Simulation summary

B20 PtAl; vdW-DF-cx; volume per atom: 14.5 Å3/atom
TiAu<sub>2</sub> intermetallic (space group I4/mmm, #139); MACE-MPA-0 (a learned potential that was trained on PBE), at its own relaxed structure and not DFT's; volume per atom: 17.2 Å3/atom [measured: volume = 16.74 Å³/atom (diffraction)]
thorium sulfide (Th<sub>2</sub>S<sub>3</sub>) (space group Pnma, #62); PBE0; volume per atom: 23.2 Å3/atom [measured: volume = 23.61 Å³/atom (diffraction)]
Na<sub>2</sub>CdGe<sub>2</sub>S<sub>6</sub> (space group Cc, #9); HSE; volume per atom: 24.8 Å3/atom [measured: volume = 23.93 Å³/atom (293 K, diffraction)]